Simulation summary

Compound; Symmetry; Case; experiment; Theory; Remark; Result
Nb4W; R-3m; -; -; DFT-PBEsol; -; density of states within about 0.2 eV of the Fermi energy 1.113 states/eV per atom
CsNdO2; R-3m; -; CsNdO2 (P63/mmc): volume = 20.03 Å³/atom (diffraction); DFT-r2SCAN; -; cell volume per atom 20.0 A^3/atom
3R-NbSe2; R3m; -0.5% uniaxial strain along [11-20]; -; GFN1-xTB (tight binding); doubtful: it relaxed to a cell whose proportions differ from the given one's by over 8%; "density of states within about 0.2 eV of the Fermi energy 1.488 states/eV per atom; avg. Fermi velocity v_F 1.238 10⁵ m/s; strain energy E_s 0.034 meV/atom; applied uniaxial stress (σ > 0 for tension) -0.237 GPa"
Ba4PBiO; I4mm; +1.5% shear strain between [100] and [001]; -; DFT-HSE06; -; calculated band gap E_g 1.12 eV